monoclinic Fe3Ni2 in C2/m, No. 12 (-2.25% uniaxial strain along [001]) was studied in PET-OMat-S (machine-learned potential), where its energy relative to the unstrained structure equals 5.779 meV atom⁻¹ and its uniaxial stress σ (positive in tension) equals -7.565 GPa. Within PET-OMat-S (machine-learned potential), monoclinic HfN4NbTiW in P2/m, No. 10 is found to have a lowest optical-branch frequency at the BZ center (negative for an imaginary mode) of -197.2 cm⁻¹. tetragonal GdNaO2 in I4_1/amd, No. 141 (+2% biaxial strain in the (001) plane) was studied in r²SCAN, where its theoretical VBM–CBM gap equals 4.02 eV. Within GGA-PBE, AlB2-type B2Hf in P6/mmm, No. 191 is found to have a mean atomic volume of 9.9 Å³ per atom. Experiment gives B2Hf (P6/mmm) a volume of 9.90 Å³/atom (diffraction). Within LDA (VWN), B2NP in R3m (remark: doubtful: the gap is so narrow that the bands may be inverted) is found to have a hole effective mass (harmonic mean over directions) of 0.305 m₀. Within r²SCAN+D3(BJ), trigonal ordered GaTe0.5Se0.5 in P3m1, No. 156 (+0.8% biaxial strain in the (0001) plane) is found to have a cell parameter a of 3.951 Å, a cell parameter along the c axis of 32.73 Å, a density ρ of 5.193 g/cm3, a ⟨d_NN⟩ of 2.501 Å, a shortest bond length from Ga to its first coordination sphere of 2.418 Å and a distance from gallium to the furthest atom in its first coordination sphere of 2.632 Å. Within MACE-MPA-0 (machine-learned potential), CdPbSeTe in P3m1 is found to have a mean atomic volume of 38.0 Å³ per atom. Within LDA, SnBiSbS4 in R3m (remark: doubtful: it relaxed to a cell whose proportions differ from the given one's by over 8%) is found to have a lowest optical-branch frequency at the BZ center (negative for an imaginary mode) of 20.53 cm⁻¹.